Q: What does DFT (PBEsol) give for Ni2HfGe2 [P4/nmm] (remark: without LO-TO splitting)?
A: The top optical phonon is 337 cm-1.

Task: estimate the DFT (LDA) result for a sheet of InAlS3 [Cmc21] (1 layer).
Answer: ionization energy 6.92 eV

As measured, SnHgTl2Te4 (I-42m) has a volume of 31.54 Å³/atom (175 K, diffraction).
Q: What does DFT (r2SCAN) give for SnHgTl₂Te₄ [I4̄2m, #121]?
A: The volume is 33.9 Å³/atom.

Q: What does DFT (r2SCAN) give for Al₄Lu₃LaO₁₂ [Im3̄m, #229]?
A: The volume is 10.0 Å³/atom.

Q: What does r2SCAN+SOC give for a neutral gold antisite on the palladium site (Au(Pd)) (site 2 of 5) in AuPd₁₄Nb [P4/mmm, #123] (supercell size: 32 atoms, reference: pure elements)?
A: The defect formation energy is -0.28 eV.

Q: What does DFT (LDA) give for Pb3ZnSSe3 [Amm2]?
A: The energy of formation is -0.51 eV/atom.

Q: What does revTPSS give for Nb₃Te [Pm3̄n, #223]?
A: The density of states within about 0.4 eV of the Fermi level is 0.527 states/eV per atom.

Q: What does r2SCAN+rVV10 give for Mn₂LiNaCl₆ [R3, #146]?
A: The Poisson's ratio (Hill average) is 0.315, the longitudinal speed of sound in a polycrystal is 4.483 km/s, the transverse speed of sound in a polycrystal is 2.329 km/s and the elastic Debye temperature is 279.6 K.